First-principles data

Compound & Space group & System & Functional & Remark & Result & lab value \\
\hline
K2RhF6 & P-3m1 & - & DFT (PBEsol) & - & DOS within ~0.2 eV of E$_{F}$ 0.786 states/eV per atom; electron spin polarization in an energy window around E$_{F}$ -97.68 %; maximum atom-resolved spin moment 0.527 μB & - \\
η-AuSn$_{4}$(001) surface & Ccce, #68 & 13.3 Å thin film & DFT (PBE) & - & DOS within ~0.2 eV of E$_{F}$ 0.573 states/eV per atom & - \\
cubic CaZrO$_{3}$ & - & Nb$_{\mathrm{Zr}}$ defect, 12.5% Nb doping & DFT (PBE) & doubtful & net μ$_{spin}$ per cell 0.332 μB; maximum atom-resolved spin moment 0.166 μB & - \\
zinc-blende CdO & - & - & DFT (PBE) & - & mean atomic volume 16.8 A^3/atom & CdO (Fm-3m): volume 12.95 Å³/atom (diffraction) \\